| crystal | space group | case | theory | remark | result | expt. |
|---|---|---|---|---|---|---|
| Li2PNO6 | R32 | substitutional platinum impurity at the lithium site, 25% Pt doping | PBE | - | total spin moment per cell 1.08 μ_B; maximum site-projected spin moment 0.808 μ_B | - |
| Mn2V2O7 | C2/m | substitutional phosphorus impurity at the oxygen site (4-fold site), 1 in every 21 substituted | PBE0 | - | calculated widest gap in the density of states around E_F 1.328 eV; calculated energy gap between occupied and unoccupied states 1.328 eV; total spin moment per cell 29 μ_B; maximum site-projected spin moment 3.979 μ_B | undoped Mn2V2O7 (beta, monoclinic thortveitite-like, C2/m): band gap 1.75 eV (powder, UV-vis diffuse reflectance) |
| SiSn(10-10) surface | P63mc | 7.4-Å-thick slab passivated with hydrogen | PBE | - | calculated E_gap 1.0 eV | - |
| ZrTiO4 | C2/m | - | r2SCAN | - | cell parameter a 12.74 Å; unit-cell edge length b 3.871 Å; c-axis lattice parameter 6.794 Å; density 4.211 g/cm3; average distance from each atom to its closest neighbor 1.912 Å; angle between the a and c axes of the conventional cell 107.1 degrees | ZrTiO4 (orthorhombic, Pbcn): density 5.15 g/cm³ (theoretical density from unit cell) |
| Pb3S2Se | P-3m1 | neutral Pb-on-Se antisite, 36-atom cell, from the pure elements | PBE | doubtful: it includes the strain energy of another functional's geometry | formation energy 3.2 eV | - |
| Sb6STe8 | C2/m | two-dimensional (2D) nanosheet, 1L | PBE+D3(BJ) | doubtful | hole effective mass m_h* harmonically averaged over directions 0.254 m_e | - |
| SnGe4Si | P3m1 | - | PBE | - | cell parameter a 4.146 Å; c-axis lattice parameter 10.16 Å; density 4.799 g/cm3; average distance from each atom to its closest neighbor 2.495 Å; minimum interatomic distance excluding H atoms 2.416 Å | - |
| LiAuCuIn | F-43m | - | PBEsol | - | E_form -0.3 eV atom⁻¹ | - |
| K4ZnP2 | R-3m | - | PBE+D3 | - | calculated E_g^dir 0.987 eV | - |
| ZrMo2O8 | P-3m1 | sheet, 1 layer | r2SCAN+D3(BJ) | - | CBM effective mass 0.66 m_e | - |
| AuCdSn8(010) surface | C222 | 11.8 Å thin film | MACE-MPA-0 (machine-learned potential) | - | surface energy 0.4 J/m² | - |
| SnBr2 | Pnma | neutral vacant tin site, 24 atoms/cell | rev-vdW-DF2 | - | average outward relaxation of the first-neighbor shell around the defect 0.003 Å; maximum displacement of a host atom from its unrelaxed position 1.029 Å | - |